1. MoGeSi (I4mm, No. 107): PET-OMat-S (machine-learned potential) volume 14.4 Å³ per atom
2. Ti2TaWN4 (P3m1, No. 156), -3% (0001) biaxial strain: PBEsol volume 9.5 Å³ per atom
3. Sn3SO6 (Cmcm, No. 63), at a pressure of 2 GPa: SevenNet-0 (machine-learned potential) volume 16.9 Å³ per atom
4. Fe4CoPt5 (P4/mmm, No. 123), uniaxial [100] strain of -2.25%: EAM (force field) volume 12.8 Å³ per atom
5. NbWS2Se2 (P3m1), +3% biaxial strain in the (0001) plane: GFN1-xTB (tight binding) volume 18.5 Å³ per atom
6. SiO2 (P6222), at 6 GPa: Vashishta (force field) volume 12.1 Å³ per atom [experimental value: SiO2 (P6222) at ambient pressure: volume 13.23 Å³/atom (diffraction)]
7. TaNbN2 (C2/m), -3% biaxial strain in the (001) plane: PBE volume 10.3 Å³ per atom
8. Pb2CuZnO4 (P4/mmm, No. 123): LDA volume 15.0 Å³ per atom
9. BaVF5 (Pmma): PBE+U volume 16.0 Å³ per atom
10. B2 TiRh: MACE-MPA-0 (machine-learned potential) volume 15.0 Å³ per atom [experimental value: TiRh (P4/mmm): volume 14.95 Å³/atom (diffraction)]
11. CdGeCS (Pmm2): rev-vdW-DF2 volume 18.1 Å³ per atom
12. PdAg3Cu2Sn2 (Pm): PET-OMat-S (machine-learned potential) volume 17.3 Å³ per atom
13. TiWO5 (Pmn21, No. 31): PET-OMat-S (machine-learned potential) volume 13.6 Å³ per atom
14. RuRh (C2, No. 5), +1% (010) biaxial strain: r2SCAN volume 13.8 Å³ per atom
15. RbW2O6 (Fd-3m, No. 227): LDA volume 14.9 Å³ per atom
16. CrMoC2 (R-3m, No. 166): SevenNet-l3i5 (machine-learned potential) volume 9.6 Å³ per atom